Computed values

TlAsP2S6 (space group No. 4) by PET-MAD-S 1.6 (machine-learned potential) => volume 25 Å³ per atom
In2AlN2As (space group No. 8) by r2SCAN meta-GGA => volume 17 Å³ per atom
Mn4Co5 (space group No. 139) by GAM => volume 13 Å³ per atom
LaZnAl (space group No. 186) by DFT (PBEsol) => volume 23 Å³ per atom
Co2Pt2Ni (space group No. 44), (001) in-plane biaxial strain of -1.5% by DFT (PBEsol) => volume 12 Å³ per atom
ordered AsSbSe1.5Te1.5 (space group No. 6) by DFT (PBEsol) => volume 26 Å³ per atom
NiPtO4 (space group No. 164), -2% uniaxial strain parallel to [0001] by r2SCAN+rVV10 => volume 10 Å³ per atom
Fe5RhPt2 (space group No. 156) by DFT (PBEsol) => volume 13 Å³ per atom
NiInSn (space group F-43m) by LAK => volume 21 Å³ per atom
rock-salt YSe (space group Fm-3m), +1.6% uniaxial strain along [001] by DFT (PBEsol) => volume 23 Å³ per atom [experiment: unstrained YSe (Fm-3m): volume 23.19 Å³/atom (diffraction)]
SrHfO3 (strontium hafnate) (space group No. 186), at 15 GPa by vdW-DF2 => volume 14 Å³ per atom
CdZn5SSe5 (space group No. 156), -1.6% uniaxial strain parallel to [11-20] by r2SCAN meta-GGA => volume 23 Å³ per atom